DFT results

Compound	Symmetry	Case	Method	Remark	Result	observed
rhombohedral F6FrRh	R-3	chlorine replacing fluorine, 1 in 18	r2SCAN meta-GGA	-	lattice constant c 8.173 angstrom; ⟨dNN⟩ at the dopant site 2.231 angstrom; relative change in volume per atom 3.770 %	-
2H-NbSe2	-	titanium replacing niobium, 1 in 8	r2SCAN+rVV10	-	lattice constant c 12.99 angstrom; avg. dopant–NN distance (6 neighbors) 2.581 angstrom	-
beta-As2Te3	R-3m	lutetium replacing tellurium (3-fold site), 1 in 21	r2SCAN+D3(BJ)	doubtful	lattice constant c 29.69 angstrom	-
monoclinic As2CuY	C2/m	silicon replacing arsenic (4-fold site), 1 in 16	r2SCAN meta-GGA	-	lattice constant c 10.34 angstrom; avg. dopant–NN distance (4 neighbors) 2.383 angstrom; relative change in volume per atom 0.166 %	-
K2O	P-3m1	-	GGA-PBEsol	doubtful	lattice constant c 6.282 angstrom	-
quartz (O2Si)	P3_221	niobium replacing silicon, 1 in 9	HSE06 hybrid DFT	-	lattice constant c 5.427 angstrom; avg. dopant–NN distance (4 neighbors) 1.904 angstrom; relative change in volume per atom 7.573 %	-
hexagonal Mn5Si3	P6_3/mcm	antimony replacing silicon, 16.7% Sb	GGA-PBEsol	-	lattice constant c 4.763 angstrom; avg. dopant–NN distance (11 neighbors) 2.642 angstrom; relative change in volume per atom 13.88 %	-
orthorhombic Ca2Ga2O5	Ima2	selenium replacing oxygen (6-fold site), 1 in 20	HSE06 hybrid DFT	-	lattice constant c 5.452 angstrom	-
In6GaBi	P4/mmm	Si substituting for In (next to 4 Ga and 8 In), 1 in 24	GGA-PBEsol	doubtful: the k-mesh, or the interpolation on it, may be too coarse	lattice constant c 8.289 angstrom	-
tetragonal KNbO3	P4mm	sulfur replacing oxygen (next to 2 Nb), 1 in 24	r2SCAN meta-GGA	-	lattice constant c 4.135 angstrom; avg. dopant–NN distance (2 neighbors) 2.335 angstrom; relative change in volume per atom 3.463 %	-
orthorhombic GeSe	-	-	r2SCAN+rVV10	doubtful: two programs disagree under rev-vdW-DF2	lattice constant c 4.518 angstrom	a = 10.79, b = 3.82, c = 4.38 Å (diffraction, on the paper's own axes)
monoclinic La2PdSn4	Pm	-	GGA-PBEsol	doubtful: a label or description may not fit the structure that was computed	lattice constant c 9.266 angstrom	-
hexagonal Bi2O9Si3	P6_3/m	indium replacing silicon, 1 in 6	r2SCAN meta-GGA	-	lattice constant c 9.782 angstrom; avg. dopant–NN distance (4 neighbors) 2.030 angstrom; relative change in volume per atom 3.199 %	-
rhombohedral Bi6O12W	R-3	phosphorus replacing oxygen (next to 1 W), 1 in 24	r2SCAN meta-GGA	-	lattice constant c 9.475 angstrom; relative change in volume per atom 4.118 %	-
trigonal CoNiPd	P3m1	gold replacing palladium (site 1 of 4), 25% Au	r2SCAN meta-GGA	doubtful	lattice constant c 25.08 angstrom	-
orthorhombic Pb4S3Se3Sn2	Pmm2	gallium replacing tin (next to 4 S and 2 Se), 1 in 4	r2SCAN meta-GGA	doubtful	lattice constant c 12.74 angstrom	-